DFT results

Q: What does r2SCAN give for NaCl-type SeSn?
A: The atomic volume is 27.1 Å^3/atom.
As measured, it has a volume of 27.27 Å³/atom (diffraction).